{"formula": "orthorhombic InRuO₃", "sg": "Pnma, #62", "xc": "r²SCAN+rVV10", "calculated VBM–CBM gap [eV]": 0.00}
{"formula": "monoclinic LaYHfSe₅", "sg": "P2₁/c, #14", "xc": "r²SCAN+rVV10", "calculated VBM–CBM gap [eV]": 1.11}
{"formula": "rhombohedral Ba₄TiIr₂O₁₂", "sg": "R-3m, #166", "xc": "PBE0", "calculated VBM–CBM gap [eV]": 2.62}
{"formula": "monoclinic Cd₇Cr₂₂S₄₀", "sg": "C2, #5", "xc": "r2SCAN meta-GGA", "calculated VBM–CBM gap [eV]": 0.14}
{"formula": "orthorhombic K₂SnTe₃", "sg": "Cmce, #64", "xc": "DD-r²SCANH with spin-orbit coupling", "calculated VBM–CBM gap [eV]": 1.85}
{"formula": "triclinic Ag₄NiTe₄", "sg": "P-1, #2", "xc": "r²SCAN+rVV10", "calculated VBM–CBM gap [eV]": 0.00}
{"formula": "orthorhombic ordered ScVSn₀.₂₅Ge₀.₇₅", "sg": "Amm2, #38", "xc": "r2SCAN meta-GGA", "calculated VBM–CBM gap [eV]": 0.00}
{"formula": "tetragonal Sc₂TiCoPd₈", "sg": "P4/mmm, #123", "xc": "r2SCAN meta-GGA", "calculated VBM–CBM gap [eV]": 0.00}
{"formula": "orthorhombic ReBrCl₃", "sg": "Pbca, #61", "xc": "HSE06 hybrid DFT", "calculated VBM–CBM gap [eV]": 2.46}
{"formula": "rhombohedral Rb₂YSbSe₂S₂", "sg": "R-3m, #166", "xc": "DD-r²SCANH with spin-orbit coupling", "calculated VBM–CBM gap [eV]": 1.69}
{"formula": "monoclinic LiTlBr₄", "sg": "P2₁/c, #14", "xc": "DD-r²SCANH with spin-orbit coupling", "calculated VBM–CBM gap [eV]": 3.49}
{"formula": "Al2TeO6", "sg": "P-31m", "xc": "HSE06 hybrid DFT", "calculated VBM–CBM gap [eV]": 3.78}
{"formula": "rhombohedral VRhGa₂", "sg": "R-3m, #166", "xc": "r2SCAN meta-GGA", "calculated VBM–CBM gap [eV]": 0.00}
{"formula": "BiNi2TiO6", "sg": "P1", "xc": "r²SCAN+U+rVV10", "calculated VBM–CBM gap [eV]": 1.78}
{"formula": "monoclinic Li₂SnS₃", "sg": "C2/c, #15", "xc": "r²SCANh", "calculated VBM–CBM gap [eV]": 2.43, "measured": "band gap = 2.38 eV"}
{"formula": "Ag2Cd", "sg": "Cmcm", "case": "no spin", "xc": "r²SCAN+rVV10", "calculated VBM–CBM gap [eV]": 0.00}
{"formula": "tetragonal CaBr₂F₈", "sg": "I422, #97", "xc": "r²SCAN+rVV10", "calculated VBM–CBM gap [eV]": 3.56}
{"formula": "NiAs-type VTe", "sg": "P63/mmc", "xc": "HSE06 hybrid DFT", "calculated VBM–CBM gap [eV]": 1.08}
{"formula": "monoclinic KLaSi", "sg": "P2₁/m, #11", "xc": "r2SCAN meta-GGA", "calculated VBM–CBM gap [eV]": 0.00}
{"formula": "hexagonal MgMn₂Te₃", "sg": "P6₃/mcm, #193", "xc": "r²SCAN+rVV10", "calculated VBM–CBM gap [eV]": 0.92}
{"formula": "monoclinic Sr₂PbTiO₆", "sg": "P2₁/c, #14", "xc": "DD-r²SCANH with spin-orbit coupling", "calculated VBM–CBM gap [eV]": 3.74}
{"formula": "tetragonal Ce₂YH₆", "sg": "I4/mmm, #139", "xc": "HSE06 hybrid DFT", "calculated VBM–CBM gap [eV]": 0.00}
{"formula": "rhombohedral Ra₃SrV₂W₂O₁₂", "sg": "R-3, #148", "xc": "HSE06 hybrid DFT", "calculated VBM–CBM gap [eV]": 1.53}
{"formula": "Al2TiS4", "sg": "P-3m1", "xc": "r²SCAN+rVV10", "calculated VBM–CBM gap [eV]": 0.00}